First-principles data

Q: What does PBEsol give for orthorhombic Na2TaNbO6 (Pmm2) (external pressure of 6 GPa)?
A: The volume is 12 Å³ per atom.

Task: estimate the PBEsol+D3(BJ) result for hexagonal BiTeF (P63mc) (remark: without LO-TO splitting).
Answer: ω_max(Γ) 218 cm^-1

Task: estimate the HSE06@PBE result for rhombohedral In7Te10 (R32) (ε_biax = -1.2% in the (11-20) plane).
Answer: calculated Eg (direct) 1.653 eV

Q: What does HSEsol give for Ga4P3As (Amm2) (at 1.5 GPa)?
A: The calculated band gap Eg is 2.0 eV.
In experiments on GaP0.75As0.25 (alloy, F-43m), the band gap is 2.12 eV (300 K, indirect, single-crystal epitaxial film, optical measurement).

Q: What does PBEsol give for NiCuAl2 (P4/mmm) (-1% biaxial strain in the (001) plane)?
A: The mean density of states in a window of roughly ±0.2 eV centred on EF is 0.221 states/eV per atom.

Q: What does PBEsol give for rhombohedral BaTiO3 (ε_biax = +3% in the (0001) plane) (remark: without LO-TO splitting)?
A: The ω_max(Γ) is 516 cm^-1.
In experiments on unstrained BaTiO3 (R3m), the highest zone-centre phonon is 522 cm⁻¹ (single crystal, Raman scattering).

Task: estimate the PBE result for K2AgAlCl6 (Fm-3m).
Answer: formation energy -1.5 eV per atom

Q: What does PBEsol give for orthorhombic BaNiF4 (Cmc21)?
A: The total magnetic moment per atom is 0.3 Bohr magnetons per atom.

Q: What does PBE+D3(BJ) give for InP?
A: The calculated Eg (direct) is 0.559 eV.
Experimentally, it has a band gap of 1.34 eV (298 K).

Task: estimate the PET-OMat-S (machine-learned potential) result for Ni3Sn3Sb (Cm) (+1% biaxial strain in the (100) plane).
Answer: E_strain 1.867 meV/atom and average in-plane stress (tensile positive) 1.545 GPa

Q: What does PET-OMat-S (machine-learned potential) give for cubic Co3O4 (remark: not the ground state)?
A: The volume is 10 Å³ per atom.
In experiments on Co3O4 (Fd-3m), the volume is 9.37 Å³/atom (diffraction).

Q: What does EAM (force field) give for L12 FePd3?
A: The volume is 14 Å³ per atom.

Q: What does PET-OMat-S (machine-learned potential) give for tetragonal ZrNiSi2 (P4/mmm)?
A: The volume is 15 Å³ per atom.

Q: What does optB88-vdW give for KAlMo2O8 (P-3m1) (at 3 GPa)?
A: The volume is 15 Å³ per atom.

Q: What does PET-OMat-S (machine-learned potential) give for rhombohedral Pb2ZrTiO6 (R3m) (remark: doubtful: the cell is unstable against strain in DFT)?
A: The second-order elastic constant C11 is 205.7 GPa, the second-order elastic constant C12 is 97.46 GPa, the second-order elastic constant C13 is 58.02 GPa, the second-order elastic constant C33 is 164.7 GPa and the second-order elastic constant C44 is -5.94 GPa.

Task: estimate the PBE+D3(BJ)+U result for 2H-AuAlO2 (P63/mmc).
Answer: frequency of the lowest Γ-point optical mode (negative values denote imaginary frequencies) 56.99 cm^-1

Task: estimate the MACE-MPA-0 (machine-learned potential) result for KBiRu2O6 (P4/mmm).
Answer: second-order elastic constant C44 57.60 GPa, VRH Poisson's ratio 0.341, polycrystalline P-wave velocity 5.737 km s⁻¹, polycrystalline transverse sound velocity 2.815 km s⁻¹ and θD from the mean sound velocity 404.2 K

Q: What does LDA give for MgHfTa2O8 (P2) (remark: doubtful)?
A: The conduction-band effective mass is 1.30 m₀.

Q: What does vdW-DF-C09 give for tetragonal CsRbH2 (P4/mmm)?
A: The volume is 24 Å³ per atom.

Q: What does PBE give for cubic In4AsN3 (P-43m) (-0.75% [001] uniaxial strain)?
A: The E_strain is 0.210 meV/atom and the uniaxial stress (+ tensile, − compressive) is -0.458 GPa.

Q: What does PBE give for orthorhombic NaCoO2 (Pmmn) (+2% uniaxial deformation along [001], cell otherwise fixed)?
A: The average nearest-neighbor distance is 2.008 Å, the shortest Co–X distance (X in the first shell) is 1.889 Å and the maximum first-shell Co–neighbour separation r_max is 1.900 Å.

Q: What does PET-OMat-S (machine-learned potential) give for α-Ti (P63/mmc)?
A: The volume is 17 Å³ per atom.
In the lab, it shows a volume of 17.64 Å³/atom (diffraction).

Task: estimate the PBEsol result for trigonal InAl5N3P3 (P3m1).
Answer: calculated band gap Eg 0.0 eV

Q: What does PBEsol give for rhombohedral PbFe2ZrO6 (R3) (remark: doubtful)?
A: The conduction-band effective mass is 6.12 m₀.